DFT results

We ran HSE on La₃MoN₅ (space group I4/mcm, tetragonal) and found that its theoretical least direct gap is 1.54 eV.
We ran HSE on marcasite-type OsSb₂ and found that its theoretical least direct gap is 1.41 eV.
We ran HSE on ilmenite-type ZnSnO3 (space group R-3) and found that its theoretical least direct gap is 3.44 eV. Measurements on it find a band gap of 3.7 eV (powder, optical absorption).
We ran HSE on Rb₂HgTeO₄ (space group P4/mmm, tetragonal) and found that its theoretical least direct gap is 2.68 eV.
We ran r²SCAN+rVV10 on NiFeCl₄ (space group Imma, orthorhombic) and found that its theoretical least direct gap is 0.76 eV.
When Cs₃LaBr₆ (space group C2/c, monoclinic) is calculated with HSE, the theoretical least direct gap is 5.37 eV.
When CsICl₂ (space group Pa3̄, cubic) is calculated with HSE, the theoretical least direct gap is 3.71 eV.
We ran HSE on TlI (space group R-3) and found that its theoretical least direct gap is 2.75 eV. Experimentally, TlI (Cmcm) has a band gap of 2.8 eV.
We ran GGA-PBE on CuBrCl₅ (space group P1̄, triclinic) and found that its theoretical least direct gap is 0.52 eV.
We ran r²SCAN+U+rVV10 on Fe₃Cl₈ (space group P3₁21, trigonal) and found that its theoretical least direct gap is 1.30 eV.
We ran r²SCAN+U on K₂MgMnF₆ (space group P4/mmm, tetragonal) and found that its theoretical least direct gap is 4.73 eV.
When Ag₂PdF₄ (space group P4/mmm, tetragonal) is calculated with HSE, the theoretical least direct gap is 2.93 eV.
We ran r²SCAN+rVV10 on Cs9Cr2P4H5 (space group I4/mmm) and found that its theoretical least direct gap is 0.35 eV.
We ran HSE on CsLuO₂ (space group P6₃/mmc, hexagonal) and found that its theoretical least direct gap is 4.44 eV, its density is 7.97 g/cm³ and its energy above competing phases is 12 meV/atom. When CsLuO2 (phase not stated) is measured, the density is 7.8 g/cm³.
When Rb2LiSb (space group Cmcm) is calculated with HSE, the theoretical least direct gap is 1.56 eV.
When SrFe₄O₇ (space group P312, trigonal) is calculated with r²SCAN, the theoretical least direct gap is 1.34 eV.